First-principles data

compound & symmetry & theory & result & experimental value \\
\hline
CdBaPF & P4/nmm & LDA & lattice parameter a 4.253 Å; unit cell dimension c 9.213 Å; mass per unit volume 5.973 g/cc; avg. NN distance r$_{NN}$ 2.624 Å; smallest first-neighbour distance of cadmium 2.663 Å; maximum first-shell bond length around cadmium 3.007 Å & a = 4.33 Å (powder) \\
strontium zinc silicide SrZn$_2$Si$_2$ & Imm2 & PBE & lattice parameter a 4.268 Å; length of lattice vector b 4.426 Å; unit cell dimension c 10.37 Å; mass per unit volume 4.656 g/cc; avg. NN distance r$_{NN}$ 2.672 Å & - \\